DFT (PBEsol) run on GeSi4C (P3m1, trigonal), with -2% equibiaxial strain parallel to (0001) in the ordered crystal's frame finished: cell length a = 3.540 Å, lattice parameter c = 9.152 Å
DFT (PBE) run on cesium copper hafnium nitride (CsCuHfN2) (P-4m2, tetragonal) finished: cell length a = 3.802 Å, lattice parameter c = 6.910 Å, crystallographic density Dx = 6.697 g/cc, avg. NN distance rNN = 2.334 Å, average distance from Cs to its 6 nearest neighbors = 3.236 Å
DFT (PBEsol) run on cobalt rhodium oxide (CoRh2O4) (I41/amd, tetragonal), In at the Co position (In_Co), on 1 of 4 sublattice sites finished: cell length a = 6.025 Å, lattice parameter c = 8.512 Å, doped-site bond distance d_avg, averaged over the 4 nearest neighbours = 2.093 Å, change in average atomic volume = 3.244 %
DFT (PBEsol) run on MoSn2 intermetallic (P6222, hexagonal) finished: cell length a = 5.174 Å, lattice parameter c = 7.400 Å, crystallographic density Dx = 9.681 g/cc, avg. NN distance rNN = 2.878 Å, separation of the closest pair of atoms = 2.878 Å
DFT (r2SCAN) run on ordered TiGe0.5Si1.5 (P2, monoclinic), Ga at the Ge position (Ga_Ge) (site 1 of 2), on 1 of 6 sublattice sites finished: cell length a = 4.838 Å, unit-cell parameter b = 8.329 Å, lattice parameter c = 4.934 Å, doped-site bond distance d_avg, averaged over the 10 nearest neighbours = 2.705 Å, change in average atomic volume = 0.149 %
DFT (r2SCAN) run on NaCl-type LaTe, Br at the Te position (Br_Te), on 1 of 16 sublattice sites finished: cell length a = 6.473 Å, doped-site bond distance d_avg, averaged over the 6 nearest neighbours = 3.245 Å, change in average atomic volume = -0.807 %
DFT (PBEsol) run on LiAg2Cd (Fm-3m) finished: cell length a = 6.468 Å, crystallographic density Dx = 8.226 g/cc, avg. NN distance rNN = 2.801 Å, separation of the closest pair of atoms = 2.801 Å
DFT (PBE) run on SnSi4C5 (P3m1) finished: cell length a = 3.193 Å, lattice parameter c = 13.14 Å
DFT (PBEsol) run on ordered AlP0.75Sb0.25 (R3m, rhombohedral), Ge at the P position (Ge_P) (site 1 of 3), on 1 of 12 sublattice sites finished: cell length a = 3.971 Å, lattice parameter c = 39.69 Å, doped-site bond distance d_avg, averaged over the 4 nearest neighbours = 2.401 Å, change in average atomic volume = 0.718 %
DFT (PBEsol) run on scandium gallium antimonide (ScGaSb2) (R-3m, rhombohedral), Zn at the Ga position (Zn_Ga), dopant: Zn, 25% finished: cell length a = 3.840 Å, doped-site bond distance d_avg, averaged over the 6 nearest neighbours = 2.823 Å, change in average atomic volume = -1.009 %
DFT (PBEsol) run on iron cobalt boride (FeCoB2), thin (010)-oriented layer, approximately 8 Å thick, indexed in the unit cell of the ordered structure finished: cell length a = 3.007 Å, unit-cell parameter b = 5.191 Å, avg. NN distance rNN = 1.912 Å, thickness between the outermost atoms = 6.725 Å
DFT (PBEsol) run on TiPd2Zn intermetallic (P4/mmm, tetragonal), Mn at the Ti position (Mn_Ti), dopant: Mn, 25% finished: cell length a = 3.194 Å, lattice parameter c = 5.653 Å, doped-site bond distance d_avg, averaged over the 10 nearest neighbours = 2.723 Å, change in average atomic volume = -0.871 %
DFT (PBE) run on zincblende ScN, Ge at the N position (Ge_N), on 1 of 16 sublattice sites finished: cell length a = 4.960 Å, doped-site bond distance d_avg, averaged over the 4 nearest neighbours = 2.572 Å, change in average atomic volume = 4.077 %
DFT (PBEsol) run on TiZrNTe2, V substituting for Zr in a sheet, 1 in 7 finished: cell length a = 3.347 Å, thickness between the outermost atoms = 6.380 Å, doped-site bond distance d_avg, averaged over the 3 nearest neighbours = 2.132 Å, relative change in area per atom = -0.883 %
DFT (PBE) run on beta-Sn3N4 (P63/m, hexagonal), C at the N position (C_N) (site 1 of 2), dopant: C, 12.5% finished: cell length a = 9.086 Å, lattice parameter c = 3.431 Å, doped-site bond distance d_avg, averaged over the 3 nearest neighbours = 2.128 Å, change in average atomic volume = 2.075 %
DFT (r2SCAN) run on niobium vanadium selenide (Nb4VSe8) (P63/mmc, hexagonal), P at the Se position (P_Se) (3-fold site), on 1 of 16 sublattice sites finished: cell length a = 6.983 Å, lattice parameter c = 12.77 Å, doped-site bond distance d_avg, averaged over the 3 nearest neighbours = 2.430 Å, change in average atomic volume = -0.119 %
DFT (r2SCAN) run on β-CrPO4 (Cmcm, orthorhombic), Sn at the P position (Sn_P), dopant: Sn, 16.7% (remark: not the ground state) finished: cell length a = 5.273 Å, unit-cell parameter b = 7.861 Å, lattice parameter c = 6.133 Å, doped-site bond distance d_avg, averaged over the 4 nearest neighbours = 1.919 Å, change in average atomic volume = 2.919 %
DFT (PBEsol) run on palladium nickel indium antimonide (PdNiInSb), thin (100)-oriented layer, approximately 7 Å thick, indexed in the unit cell of the ordered structure finished: cell length a = 6.209 Å, unit-cell parameter b = 6.292 Å, avg. NN distance rNN = 2.542 Å, thickness between the outermost atoms = 5.864 Å
DFT (PBEsol) run on Ni3TeO6 (R3, rhombohedral), Ta at the Te position (Ta_Te), on 1 of 4 sublattice sites finished: cell length a = 5.040 Å, lattice parameter c = 13.79 Å, doped-site bond distance d_avg, averaged over the 6 nearest neighbours = 2.006 Å, change in average atomic volume = -0.803 %
DFT (PBE) run on WSiC2 (P63mc) finished: cell length a = 3.107 Å, lattice parameter c = 11.28 Å
DFT (PBE) run on Fe2Pt3PdNi2 intermetallic (Cmmm, orthorhombic), Au at the Pt position (Au_Pt) (next to 4 Fe, 4 Ni and 4 Pt), dopant: Au, 16.7% finished: cell length a = 7.371 Å, unit-cell parameter b = 7.711 Å, lattice parameter c = 3.900 Å, doped-site bond distance d_avg, averaged over the 12 nearest neighbours = 2.727 Å, change in average atomic volume = 0.977 %
DFT (PBEsol) run on strontium cadmium zinc arsenide (SrCdZnAs2) (P3m1, trigonal) finished: cell length a = 4.320 Å, lattice parameter c = 7.270 Å
DFT (r2SCAN) run on AlB2-type ZrB2 (P6/mmm) finished: cell length a = 3.168 Å, lattice parameter c = 3.553 Å [measured: a = 3.17, c = 3.53 Å]
DFT (PBEsol) run on fcc Pd, substitutional Cu dopant (Cu_Pd), on 1 of 27 sublattice sites finished: cell length a = 3.867 Å, doped-site bond distance d_avg, averaged over the 12 nearest neighbours = 2.709 Å, change in average atomic volume = -0.718 %
DFT (r2SCAN) run on TaSiC2 (P3m1, trigonal), In at the Si position (In_Si) (site 2 of 3), on 1 of 12 sublattice sites finished: cell length a = 3.242 Å, lattice parameter c = 16.38 Å, doped-site bond distance d_avg, averaged over the 4 nearest neighbours = 2.171 Å, change in average atomic volume = 1.861 %
DFT (r2SCAN) run on Al3PAs2 (I-4m2, tetragonal), N at the P position (N_P), on 1 of 5 sublattice sites finished: cell length a = 3.907 Å, lattice parameter c = 16.57 Å, doped-site bond distance d_avg, averaged over the 4 nearest neighbours = 2.000 Å, change in average atomic volume = -4.329 %
DFT (PBE) run on Ge3Si3N8 (Pm), Al substituting for Ge (site 3 of 3), 16.7% Al finished: cell length a = 7.900 Å, unit-cell parameter b = 3.012 Å, lattice parameter c = 7.904 Å, doped-site bond distance d_avg, averaged over the 4 nearest neighbours = 1.839 Å, change in average atomic volume = 0.265 %
DFT (PBEsol) run on MnFe3 intermetallic (Cmmm, orthorhombic) finished: cell length a = 2.777 Å, unit-cell parameter b = 3.944 Å, lattice parameter c = 7.960 Å, crystallographic density Dx = 8.473 g/cc, avg. NN distance rNN = 2.412 Å, separation of the closest pair of atoms = 2.412 Å
DFT (PBE) run on barium chromium arsenide (BaCr2As2) (I4/mmm, tetragonal) (remark: not the ground state) finished: cell length a = 4.114 Å, lattice parameter c = 13.00 Å, crystallographic density Dx = 5.904 g/cc, avg. NN distance rNN = 2.659 Å, separation of the closest pair of atoms = 2.453 Å [measured: a = 3.968, c = 13.632 Å (tetragonal ThCr2Si2 type, 300 K, X-ray diffraction)]
PBE+D3(BJ) run on ordered Sb2S0.5Te2.5 (P1, triclinic), Br at the Te position (Br_Te) (site 3 of 5), on 1 of 15 sublattice sites finished: cell length a = 4.251 Å, unit-cell parameter b = 7.310 Å, lattice parameter c = 10.08 Å, doped-site bond distance d_avg, averaged over the 3 nearest neighbours = 3.043 Å, change in average atomic volume = 0.214 %
DFT (PBEsol) run on ordered CdS0.5Se0.5 (P4/mmm, tetragonal) finished: cell length a = 3.900 Å, lattice parameter c = 5.519 Å
DFT (r2SCAN) run on hafnium niobium carbide (Hf5NbC6) (P-3m1, trigonal) finished: cell length a = 3.260 Å, lattice parameter c = 15.99 Å